First-principles data

optPBE-vdW gives a neutral molybdenum vacancy defect (site 3 of 4) in cubic NbMo15 (space group Pm-3m, no. 221) (supercell size: 32 atoms) a DOS within ~0.4 eV of E_F of 0.658 states/eV per atom.
As measured, CrB2 (P6/mmm) has an ordered moment of 0.5 μB (for Cr, in a cycloidal order, by neutron scattering, on a very thin sample). HISS predicts that AlB2-type CrB2 (space group P6/mmm, no. 191) has a DOS within ~0.4 eV of E_F of 0.169 states/eV per atom, a spin polarization P close to the Fermi level of 7.59 % and a maximum atom-resolved spin moment of 2.582 μ_B.
r²SCAN gives a neutral scandium vacancy defect (12-fold site) in trigonal Sc6PtTe2 (space group P31m, no. 157) (supercell size: 27 atoms) a DOS within ~0.4 eV of E_F of 0.897 states/eV per atom.
PBEsol gives a neutral Ga-on-Sc antisite (17-fold site) in Sc3Cu6Ga5 (space group C2/m) (28-atom cell) a DOS within ~0.4 eV of E_F of 0.461 states/eV per atom.
OFR2 gives Sc4TiIr5 (space group P4/mmm) a DOS within ~0.4 eV of E_F of 0.446 states/eV per atom.
r²SCAN gives indium on the copper site in L12 AuCu3 (space group Pm-3m, no. 221) (1 in every 24 substituted) a DOS within ~0.4 eV of E_F of 0.294 states/eV per atom.
LDA gives Y substituting for Ta in AlB2-type TaB2 (space group P6/mmm) (12.5% Y) a DOS within ~0.4 eV of E_F of 0.303 states/eV per atom.
optB86b-vdW gives zinc on the platinum site in cubic Hf2MoPt (space group Fm-3m, no. 225) (1 in every 8 substituted) a DOS within ~0.4 eV of E_F of 0.454 states/eV per atom.